Calculated properties

r2SCAN linear response run on NiAs-type MnSe finished: magnon bandwidth from linear-response theory = 71 meV, Weiss temperature from linear-response exchange parameters = -766 K, magnon velocity v_m calculated by the linear-response method = 32.6 km/s; vs expt.: MnSe (α, Fm-3m): Curie-Weiss temperature -361 K (magnetic susceptibility)
r2SCAN linear response run on CsFeO2 [P212121, #19] finished: magnon bandwidth from linear-response theory = 190 meV, Weiss temperature from linear-response exchange parameters = -1577 K, magnon velocity v_m calculated by the linear-response method = 61.4 km/s
r2SCAN linear response run on quadruple perovskite DyCu3Fe4O12 [Im-3, #204] finished: magnon bandwidth from linear-response theory = 100 meV, Weiss temperature from linear-response exchange parameters = -872 K, magnon velocity v_m calculated by the linear-response method = 31.2 km/s
r2SCAN linear response run on TlFeSe2 [C2/m] finished: magnon bandwidth from linear-response theory = 235 meV, Weiss temperature from linear-response exchange parameters = -2283 K, magnon velocity v_m calculated by the linear-response method = 96.7 km/s
r2SCAN linear response run on TlFeO2 [R32, #155] finished: magnon bandwidth from linear-response theory = 172 meV, Weiss temperature from linear-response exchange parameters = -1449 K, magnon velocity v_m calculated by the linear-response method = 59.4 km/s
r2SCAN linear response run on K2CuBr2Cl2 [Cmmm] finished: magnon bandwidth from linear-response theory = 31 meV, Weiss temperature from linear-response exchange parameters = -58 K, magnon velocity v_m calculated by the linear-response method = 24.7 km/s
r2SCAN linear response run on Ca2CuO2Cl2 [I4/mmm, #139] finished: magnon bandwidth from linear-response theory = 535 meV, Weiss temperature from linear-response exchange parameters = -274 K, magnon velocity v_m calculated by the linear-response method = 171.1 km/s, mean-field Néel temperature T_N from linear-response theory = 465 K; vs expt.: highest magnon energy 320 meV (at 15 K, by resonant inelastic x-ray scattering, on a single crystal)
the spins' linear response (PBE+U, then linear spin waves) run on Eu3Cu2P2N [R-3m, #166], transition: Curie finished: magnon bandwidth from linear-response theory = 18 meV